Sn$_{3}$Ge$_{7}$ [#160], +2.25% biaxial strain in the (0001) plane by PET-OMat-S (machine-learned potential) → strain energy E$_{s}$ 8.341 meV/atom, mean in-plane stress (negative in compression) 2.101 GPa
WVO$_{5}$ [#31], spins ferromagnetic by PBE → largest atomic spin magnetic moment 0.535 Bohr magnetons
MoWTa [#42], +3% uniaxial strain along [100] by EAM (force field) → mean atomic volume 16.6 A^3/atom
SnO$_{2}$, free-standing 2D crystal, +1% uniaxial strain in its plane, at right angles to a shortest lattice vector by HSE06 → electron affinity (EA) 5.20 eV
PbSnBa$_{2}$O$_{6}$ [#225] by CHGNet 0.3.0 (machine-learned potential) → mean atomic volume 15.7 A^3/atom
tetragonal WO$_{3}$ [#130], at 8 GPa by PBEsol → lowest ω$_{opt}$(Γ) (< 0 if imaginary) -73.02 cm⁻¹
SnCu$_{2}$Ag [#38], +1.5% biaxial strain in the (100) plane by MS2 → DOS within ~0.2 eV of E$_{F}$ 0.254 states/eV per atom
MoReS4 [P-6m2], at 1.5 GPa by PBE+D3(BJ) → mean atomic volume 16.5 A^3/atom
SnZrS2Te2 [P-6m2] by rVV10 → DOS within ~0.2 eV of E$_{F}$ 0.363 states/eV per atom
CoKO$_{2}$ [#82], +1.5% biaxial strain in the (001) plane, other dimensions held by PBEsol+U → magnetic moment 0.00 Bohr magnetons per atom
low cristobalite (SiO$_{2}$) by PBE → hole effective mass (harmonic mean over directions) 1.753 mₑ, G$_{Hill}$ 41.26 GPa, Hill Young's modulus E$_{H}$ 64.22 GPa, c$_{11}$ 57.85 GPa, c$_{12}$ 1.67 GPa, c$_{13}$ -6.82 GPa [observed: shear modulus = 39.1 GPa (Hill average of Brillouin-scattering elastic constants), Young's modulus = 65 GPa (low cristobalite, 296 K), C11 = 59.4 GPa (single crystal, Brillouin scattering), C12 = 3.8 GPa (single crystal, Brillouin scattering), C13 = -4.4 GPa (Brillouin scattering)]
TiLuSeO$_{6}$ [#149], at 12 GPa by PBEsol (remark: doubtful: the average over energy may be far from the value at the Fermi level itself, and can even change the other way) → DOS within ~0.2 eV of E$_{F}$ 0.450 states/eV per atom